Calculated properties

Ta3Nb5AlGaGe2 (P1) by AM05 → computed bandgap energy 0.00 eV
Al3BP3As (Pmm2) by HSE06 → computed bandgap energy 1.41 eV
LiSrZnF6 (P312), (0001) plane strained biaxially by +0.75% by WC → computed bandgap energy 0.00 eV
Ag4NiZn3 (P4/mmm) by HSE06 → computed bandgap energy 0.00 eV
ZnIn2Se4 (zinc indium selenide) (P-42m), (001) plane strained biaxially by +2% by vdW-DF3-opt1 → computed bandgap energy 0.75 eV; vs measured: unstrained ZnIn2Se4 (I-4): band gap 1.82 eV
GeSiC2 (R3m), at 5 GPa by r2SCAN+rVV10 → computed bandgap energy 0.46 eV
IrPdGe (P-62m) by rev-vdW-DF2 → computed bandgap energy 0.00 eV
La2Zr2O5Te2 (I4/mmm), at p = 6 GPa by PBEsol → computed bandgap energy 0.45 eV
AgLi2LaP2 (P-3m1) by evGW@r2SCAN → computed bandgap energy 0.75 eV
CaAlSnH (P3m1) by PBEsol+D3(BJ) → computed bandgap energy 0.42 eV
GaNbO4 (gallium niobate) (I-4) by HSE06 → computed bandgap energy 6.57 eV
MnV2S4 (P-1) by HSE12 (remark: not the ground state) → computed bandgap energy 0.00 eV